First-principles data

| Crystal | Space group | Functional | Remark | Result | expt. |
|---|---|---|---|---|---|
| NaNpSe2 | R-3m | HSE06 hybrid DFT | - | calculated smallest direct band-gap energy Eg,dir 1.56 eV | - |
| Eu2O2(CN2) | P-3m1 | HSE06 hybrid DFT | - | calculated smallest direct band-gap energy Eg,dir 2.73 eV | - |
| Tm2Mn2O7 | Fd-3m | HSE06 hybrid DFT | 4f levels left out | calculated smallest direct band-gap energy Eg,dir 2.74 eV | - |
| cryolite-type Na3ScCl6 | - | HSE06 hybrid DFT | - | calculated smallest direct band-gap energy Eg,dir 5.66 eV; calculated band gap including spin-orbit coupling 5.61 eV | - |
| C11H15BF2 | P-1 | HSE06 hybrid DFT | - | calculated smallest direct band-gap energy Eg,dir 4.33 eV; calculated band gap including spin-orbit coupling 4.20 eV | - |
| C14H16N2O6Zn | P21/c | r²SCAN+rVV10 | - | calculated smallest direct band-gap energy Eg,dir 3.59 eV | - |
| Cs2MgCdBr6 | R-3m | HSE06 hybrid DFT | - | calculated smallest direct band-gap energy Eg,dir 3.66 eV; calculated band gap including spin-orbit coupling 3.59 eV | - |
| LiV3O8 | P21/m | GW (G0W0@r²SCAN) | - | calculated smallest direct band-gap energy Eg,dir 3.39 eV; quasiparticle weight at the valence band maximum 0.71; quasiparticle weight at the conduction band minimum 0.71 | - |
| C4H8N2OS | P21/c | HSE06 hybrid DFT | - | calculated smallest direct band-gap energy Eg,dir 4.14 eV; calculated band gap including spin-orbit coupling 4.09 eV | - |
| Cs3Tl3GeBr8 | R-3m | HSE06 hybrid DFT | - | calculated smallest direct band-gap energy Eg,dir 3.80 eV; calculated band gap including spin-orbit coupling 3.62 eV; calculated smallest direct gap including spin–orbit coupling (SOC) 3.65 eV | - |
| CaYV2O6 | Pc | r²SCAN+U | - | calculated smallest direct band-gap energy Eg,dir 0.81 eV | - |
| Ca3Mn2O7 | Cmc21 | HSE06 hybrid DFT | - | calculated smallest direct band-gap energy Eg,dir 2.68 eV | band gap = 1.29 eV (polycrystal, 295 K, diffuse reflectance) |
| NaTlOsF6 | P312 | HSE06 hybrid DFT | - | calculated smallest direct band-gap energy Eg,dir 2.29 eV | - |
| Rb4B9S9 | P-1 | HSE06 hybrid DFT | - | calculated smallest direct band-gap energy Eg,dir 4.10 eV; calculated band gap including spin-orbit coupling 4.06 eV | - |
| Ag4Br3Cl | Pmmn | r²SCAN+rVV10 | - | calculated smallest direct band-gap energy Eg,dir 1.66 eV | - |
| fergusonite HoNbO4 | - | HSE06 hybrid DFT | 4f levels left out | calculated smallest direct band-gap energy Eg,dir 5.39 eV | band gap = 4.93 eV (monoclinic fergusonite, powder, UV-vis diffuse reflectance) |